Calculated properties

compound & space group & case & theory & remark & result & experimental value \\
\hline
W$_3$Ru$_2$Ni & P4/mmm & - & MS-B86bl & - & mean density of states in a window of roughly ±0.2 eV centred on E$_F$ 0.884 states/eV per atom & - \\
Pd$_2$AuIn & P4$_2$/mmc & - & PET-OMat-S (machine-learned potential) & without LO-TO splitting & highest phonon wavenumber at q = 0 (without LO–TO splitting) 196 cm⁻¹ & - \\
MnFeSe$_2$ & P-4m2 & - & PBEsol+DMFT & - & largest long-lived d-shell local moment in the paramagnetic state 2.503 μ_B; maximum short-time (τ = 0) d-shell moment 3.010 μ_B & - \\
Rb$_2$TlLuCl$_6$ & P4/mmm & - & PET-OMat-S (machine-learned potential) & without LO-TO splitting & highest phonon wavenumber at q = 0 (without LO–TO splitting) 279 cm⁻¹ & - \\
Al7P6Sb & Cm & - & DFT (r2SCAN) & - & average volume per atom 21.6 Å³ per atom & - \\
Ni2Pd4Ge3 & Amm2 & - & DFT (r2SCAN) & - & average volume per atom 14.1 Å³ per atom & - \\
AgIn$_2$F$_7$ & R-3m & uniaxial [0001] strain of -2.25%, laterally clamped & hybrid DFT (HSE06) & - & calculated band gap 2.69 eV & - \\
Ga$_6$AlP$_6$Sb & R3m & - & PET-MAD-S 1.6 (machine-learned potential) & - & average volume per atom 21.4 Å³ per atom & - \\
Cd$_5$Hg$_2$S$_7$ & R3m & - & DFT (r2SCAN) & - & formation energy from the elements -0.62 eV/atom & - \\
TeO$_2$Br$_2$ & P4/mmm & - & DFT (r2SCAN) & - & formation energy from the elements -0.54 eV/atom & - \\
MgHf$_4$InC$_2$ & P-6m2 & - & DFT (PBEsol) & - & average volume per atom 17.5 Å³ per atom & - \\
güggenite (MgCu$_2$O$_3$) & - & +4.5% shear deformation between [100] and [001] & DFT (PBEsol) & - & mean density of states in a window of roughly ±0.4 eV centred on E$_F$ 0.359 states/eV per atom; strain energy E$_s$ 3.345 meV/atom; shear stress component 2.397 GPa & - \\
LaY$_2$O$_4$I & P4/mmm & - & GW (G₀W₀@r2SCAN) & - & calculated lowest direct bandgap 3.215 eV & - \\
RaSrSTe & R3m & - & hybrid DFT (HSE06) & - & calculated band gap 2.50 eV & - \\
TiNi$_2$Ga & P4/mmm & ε$_{biax}$ = +0.8% in the (001) plane & PET-OMat-S (machine-learned potential) & - & average volume per atom 13.1 Å³ per atom & unstrained TiNi2Ga (Fm-3m): volume 12.71 Å³/atom (diffraction) \\
TaHf$_6$ & I4/mmm & - & DFT (r2SCAN) & - & average volume per atom 21.8 Å³ per atom & - \\
L12-ordered CoPt$_3$ & - & +2% biaxial (110) strain at constant perpendicular cell length & vdW-DF-cx & - & mean density of states in a window of roughly ±0.2 eV centred on E$_F$ 1.543 states/eV per atom; mean Fermi speed 2.964 10⁵ m/s; spin polarization near E$_F$ -43.23 %; largest single-site spin moment (m$_{max}$) 1.958 μ_B; strain energy E$_s$ 21.26 meV/atom; mean in-plane stress σ$_∥$ (positive = tensile) 11.09 GPa & unstrained CoPt3 (Pm-3m): ordered moment 1.64 μB (for Co, polarized neutron diffraction) \\
TaCo4Al3 & P4/mmm & - & LDA+SOC & - & mean density of states in a window of roughly ±0.2 eV centred on E$_F$ 0.429 states/eV per atom & - \\
Rh$_4$NiCu & P3m1 & -1.6% [0001] uniaxial strain & DFT (r2SCAN) & - & net magnetic moment μ 0.66 Bohr magnetons per atom & - \\
GaSb$_3$S$_3$Te$_3$ & Pm & -1% [010] uniaxial strain & r2SCAN+rVV10 & - & reflectivity at 589 nm 53.84 %; 589 nm refractive index 4.627; extinction coefficient k at 589 nm 2.904; 193 nm refractive index 1.204; extinction coefficient k at 193 nm 1.715 & - \\
carbon dioxide (CO$_2$) & Pnma & at 2 GPa & HSE06+D3 & - & lowest optical-branch frequency at the BZ center (negative for an imaginary mode) 55.11 cm⁻¹ & - \\
YRuPO & P4/nmm & +1% biaxial (001) strain at constant perpendicular cell length & r2SCAN+SOC & - & mean density of states in a window of roughly ±0.2 eV centred on E$_F$ 0.279 states/eV per atom & - \\
Mn5Pt2PdNi2 & P4/mmm & - & MACE-MPA-0 (machine-learned potential) & - & polycrystalline shear modulus in the Voigt-Reuss-Hill approximation 52.89 GPa; aggregate Young's modulus Y (VRH) 143.8 GPa; elastic constant C$_{11}$ 214.7 GPa; elastic constant C$_{12}$ 128.0 GPa; elastic constant C$_{13}$ 164.5 GPa; elastic constant C$_{33}$ 187.3 GPa & - \\
VAu3 & Pm-3m & - & MACE-MPA-0 (machine-learned potential) & without LO-TO splitting & highest phonon wavenumber at q = 0 (without LO–TO splitting) 135 cm⁻¹ & - \\
RuCoAg$_2$Al$_6$ & P3m1 & ε$_{biax}$ = -2.4% in the (10-10) plane & hybrid DFT (HSE06) & - & calculated band gap 0.00 eV & - \\
Te$_2$PtS$_6$ & C2/m & +1.5% [010] uniaxial strain & optPBE-vdW & - & average volume per atom 24.7 Å³ per atom & - \\
PdO2F & C2221 & - & HSE03+SOC & - & calculated band gap 0.00 eV & - \\
cesium hexafluorostannate (Cs$_2$SnF$_6$) & Fm-3m & - & DFT (PBEsol) & - & electron band mass 0.70 m_e & - \\
C$_{10}$H$_5$F$_5$Fe & P2$_1$/m & at 1 GPa & SOGGA11-X & - & calculated band gap 7.05 eV & - \\
SiGe4 & R-3m & +1% biaxial strain in the (11-20) plane & DFT (r2SCAN) & - & calculated lowest direct bandgap 0.384 eV & Si0.2Ge0.8 (hexagonal (lonsdaleite, 2H) random alloy, P63/mmc): band gap 0.57 eV (nanostructure, 4 K, photoluminescence) \\
Mg$_2$Pt$_{10}$As$_3$P & C2 & - & DFT (PBEsol) & - & calculated band gap 0.00 eV & - \\
Si7C6Ge & R3m & at 2 GPa & DFT (LDA) & - & average volume per atom 11.4 Å³ per atom & - \\